Computed values

At the r²SCAN level, tetragonal ZrCo2SiGe (#107) shows a mean atomic volume of 14 Å3/atom.
According to HSE, SrCaTe4 (P4/nbm) has a mean atomic volume of 33 Å3/atom.
According to r²SCAN, orthorhombic LaPS (#62) ([100] axis strained uniaxially by +3%) has a mean atomic volume of 24 Å3/atom.
According to r²SCAN, rhombohedral Sc4PdNi3 (#166) has a mean atomic volume of 16 Å3/atom.
At the GGA-PBEsol level, BaCuBi (P63/mmc) shows a mean atomic volume of 30 Å3/atom. In the lab, it shows a volume of 30.43 Å³/atom (diffraction).
At the HSE level, Y5P4S (Immm) shows a mean atomic volume of 22 Å3/atom.
At the HSE12s+SOC level, hexagonal ScTaPt4Ga2 (#187) (at a pressure of 3 GPa) shows a mean atomic volume of 16 Å3/atom.
According to MACE-MPA-0+D3(BJ) (machine-learned potential), monoclinic CuNbO3 (#14) (ε_biax = +1% in the (001) plane) has a mean atomic volume of 11 Å3/atom. Experiment gives unstrained CuNbO3 (C2/m) a volume of 13.54 Å³/atom (diffraction).
According to GGA-PBEsol, MgCdZn2S4 (R3m) has a mean atomic volume of 21 Å3/atom.
At the rMS-RPBEl level, TiRuAl5 (P4/mmm) (-1% biaxial strain in the (001) plane) shows a mean atomic volume of 16 Å3/atom.
At the MACE-MPA-0 (machine-learned potential) level, rhombohedral Li7NbO6 (#146) (ε_biax = +2% in the (11-20) plane) shows a mean atomic volume of 10 Å3/atom.
At the GGA-PBEsol level, rhombohedral ordered Na0.8Li0.2I (#166) shows a mean atomic volume of 31 Å3/atom.
According to GGA-PBEsol, KLiSeO4 (Imm2) (F-43m order) has a mean atomic volume of 19 Å3/atom.
According to vdW-DF2, PdRu6Sn4 (P3m1) (at 3 GPa) (remark: doubtful) has a mean atomic volume of 18 Å3/atom.
According to r2SCAN+D3(BJ)-ATM, tetragonal Pt2Pd3Cu (#123) has a mean atomic volume of 14 Å3/atom.
According to r²SCAN, rhombohedral Sc4NiPd2Zn (#166) has a mean atomic volume of 17 Å3/atom.
According to r2SCAN+D3(BJ), tetragonal CaTiO3 perovskite ([110] axis strained uniaxially by -0.75%) has a mean atomic volume of 11 Å3/atom. Experiment gives unstrained CaTiO3 (I4/mcm) a volume of 11.76 Å³/atom (298 K, diffraction).
At the r²SCAN level, ZrTaC2 (P-3m1) shows a mean atomic volume of 12 Å3/atom.
At the r²SCAN level, orthorhombic In2Se (#42) shows a mean atomic volume of 29 Å3/atom.
According to HSE, monoclinic Ta5Cu (#12) has a mean atomic volume of 17 Å3/atom.
According to SevenNet-l3i5 (machine-learned potential), tetragonal Ba7Bi3O2 (#139) has a mean atomic volume of 37 Å3/atom.
According to EAM (force field), FeCo9Ni2 (P3m1) has a mean atomic volume of 11 Å3/atom.
According to GGA-PBEsol, rhombohedral TlAgMnSnBr6 (#146) has a mean atomic volume of 30 Å3/atom.
At the r²SCAN level, orthorhombic YbCoIn2 (#63) shows a mean atomic volume of 21 Å3/atom.